{"formula": "SnSeO5", "sg": "C2/c", "case": "under an applied pressure of 3 GPa", "xc": "CHGNet 0.3.0 (machine-learned potential)", "volume [Å³/atom]": 14.0}
{"formula": "MoAg2Br6", "sg": "R-3", "xc": "rev-vdW-DF2", "volume [Å³/atom]": 26.9}
{"formula": "double perovskite OsCuBa2O6", "xc": "SevenNet-0 (machine-learned potential)", "volume [Å³/atom]": 14.0}
{"formula": "Ga5Al3Se5S3", "sg": "P3m1", "case": "at 6 GPa", "xc": "rev-vdW-DF2", "volume [Å³/atom]": 20.9}
{"formula": "V2NbP", "sg": "Cmcm", "xc": "PET-MAD-S 1.6 (machine-learned potential)", "volume [Å³/atom]": 14.1}
{"formula": "Pb2SnO4", "sg": "I4/mmm", "case": "at 12 GPa", "xc": "LDA", "volume [Å³/atom]": 13.9}
{"formula": "FeCoLa2Si4", "sg": "Amm2", "xc": "GGA-PBEsol", "volume [Å³/atom]": 17.4}
{"formula": "SrHfO3", "sg": "P63/mmc", "xc": "r²SCAN", "volume [Å³/atom]": 14.4}
{"formula": "MnPtIr3", "sg": "R3m", "case": "under an applied pressure of 2.5 GPa", "xc": "GGA-PBEsol", "volume [Å³/atom]": 13.6}
{"formula": "SnPtCd", "sg": "F-43m", "xc": "r2SCAN+rVV10", "volume [Å³/atom]": 21.5}
{"formula": "InGa2PAs2", "sg": "P3m1", "case": "(0001) in-plane biaxial strain of +3%", "xc": "GFN1-xTB (tight binding)", "volume [Å³/atom]": 25.2}
{"formula": "Al3NiPt2", "sg": "P4/mmm", "xc": "GGA-PBEsol", "volume [Å³/atom]": 13.5}
{"formula": "C9H5N", "sg": "P-1", "case": "-1.5% biaxial strain in the (001) plane", "observed": "unstrained C9H5N (P-1): volume = 11.28 Å³/atom (120 K, diffraction)", "xc": "r2SCAN+D3(BJ)", "volume [Å³/atom]": 10.6}
{"formula": "Zn2Cu2Sr3Sb4", "sg": "P-3m1", "xc": "GGA-PBEsol", "volume [Å³/atom]": 25.8}
{"formula": "CdLiI3", "sg": "C2/m", "xc": "HSE06+D3", "volume [Å³/atom]": 38.0}
{"formula": "Hf2CAs", "sg": "P63/mmc", "case": "(0001) in-plane biaxial strain of +1%", "xc": "PBEsol+SOC", "volume [Å³/atom]": 15.6}
{"formula": "Cs5AuAsP", "sg": "R-3m", "case": "R-3m order with 0% unlike pairs", "xc": "HSE", "volume [Å³/atom]": 39.7}
{"formula": "ordered Ba0.5Sr0.25Ca0.25S", "sg": "P2/m", "xc": "GGA-PBEsol", "volume [Å³/atom]": 28.0}
{"formula": "h-BN", "sg": "P63/mmc", "observed": "volume = 9.04 Å³/atom (diffraction)", "xc": "r2SCAN+rVV10", "volume [Å³/atom]": 8.8}
{"formula": "BiScTe3", "sg": "P-1", "xc": "r²SCAN", "volume [Å³/atom]": 34.4}
{"formula": "PbPdMgLi", "sg": "F-43m", "xc": "HSE", "volume [Å³/atom]": 17.9}
{"formula": "Bi4LiPt3Sr2", "sg": "P-4m2", "xc": "r2SCAN+SOC", "volume [Å³/atom]": 25.7}
{"formula": "BiInPd3Ni", "sg": "P3m1", "xc": "r²SCAN", "volume [Å³/atom]": 17.0}
{"formula": "fct PtCo", "case": "(001) in-plane biaxial strain of -2.25%", "observed": "unstrained PtCo (P4/mmm): volume = 13.34 Å³/atom (diffraction)", "xc": "HSE03", "volume [Å³/atom]": 14.0}
{"formula": "CSe2 (carbon diselenide)", "sg": "Cmce", "case": "under an applied pressure of 4 GPa", "xc": "r2SCAN+rVV10", "volume [Å³/atom]": 22.3}
{"formula": "TiV2Co", "sg": "Immm", "xc": "r²SCAN", "volume [Å³/atom]": 13.1}
{"formula": "YPd6Sb", "sg": "P4/mmm", "xc": "PET-MAD-S 1.6 (machine-learned potential)", "volume [Å³/atom]": 16.7}
{"formula": "RuNdSr2O6", "sg": "Fm-3m", "xc": "GGA-PBEsol", "remark": "doubtful", "volume [Å³/atom]": 13.9}
{"formula": "C10H5Cl2NO2", "sg": "P-1", "case": "under an applied pressure of 2 GPa", "observed": "C10H5Cl2NO2 (P-1) at ambient pressure: volume = 11.82 Å³/atom (173 K, diffraction)", "xc": "PET-OMat-S+D3(BJ) (machine-learned potential)", "volume [Å³/atom]": 10.1}
{"formula": "W5Ti4Ta", "sg": "P4/mmm", "xc": "HSE", "volume [Å³/atom]": 16.0}
{"formula": "CuSrO2", "sg": "Cmmm", "xc": "r²SCAN", "volume [Å³/atom]": 13.3}
{"formula": "PtAs", "sg": "P63/mmc", "xc": "TM", "volume [Å³/atom]": 17.4}